According to PET-OMat-S+D3(BJ) (machine-learned potential), triclinic C2H7N3O2 (space group P-1, no. 2) (under an applied pressure of 1 GPa) has a volume of 7.6 Å³ per atom. In the lab, C2H7N3O2 (P-1) at ambient pressure shows a volume of 7.98 Å³/atom (293 K, diffraction). At the PBEsol level, monoclinic Ni2Y2CGe2 (space group C2/m, no. 12) (under an applied pressure of 4 GPa) shows a volume of 15.3 Å³ per atom. According to HISS, orthorhombic manganese tetraboride (space group Immm, no. 71) has a volume of 7.1 Å³ per atom. In experiments on MnB4 (C2/m), the volume is 7.33 Å³/atom (diffraction). According to r2SCAN+D3(BJ), monoclinic C6H14Te5 (space group C2, no. 5) (under an applied pressure of 3 GPa) has a volume of 12.3 Å³ per atom. At the r²SCAN level, rhombohedral Cu4Ti3Mg (space group R-3m, no. 166) shows a volume of 14.4 Å³ per atom. At the r²SCAN level, Au2CdSiS2Se2 (space group Fmm2) shows a volume of 23.5 Å³ per atom. At the LDA level, tetragonal IrCrCaGe2 (space group I-4m2, no. 119) shows a volume of 17.0 Å³ per atom. At the r²SCAN level, cubic AgLaKFrCl6 (space group F-43m, no. 216) shows a volume of 32.7 Å³ per atom. At the vdW-DF2 level, LiAgCrO4 (space group I-4) shows a volume of 15.6 Å³ per atom. According to r²SCAN, tetragonal PtFe8 (space group I4/mmm, no. 139) (nonmagnetic calculation) has a volume of 10.6 Å³ per atom. According to PET-MAD-S 1.6 (machine-learned potential), tetragonal ZnMgBa2As4 (space group I-4m2, no. 119) has a volume of 25.8 Å³ per atom. According to HSE06, monoclinic Sc3Y3AsS5 (space group Cm, no. 8) has a volume of 19.7 Å³ per atom. According to HSE06, Co3Ni2AgIn2 (space group R3m) has a volume of 15.0 Å³ per atom. At the EAM (force field) level, rhombohedral Al3CuCo3 (space group R3m, no. 160) (-1.5% axial strain in the [0001] direction) (remark: doubtful: it relaxed to a cell whose proportions differ from the given one's by over 8%) shows a volume of 13.3 Å³ per atom. At the PET-MAD-S 1.6 (machine-learned potential) level, pyrite-type iridium dioxide shows a volume of 9.7 Å³ per atom. When IrO2 (P42/mnm) is measured, the volume is 10.68 Å³/atom (diffraction). According to r²SCAN, orthorhombic Zn4MgSe4Te (space group Imm2, no. 44) has a volume of 24.5 Å³ per atom.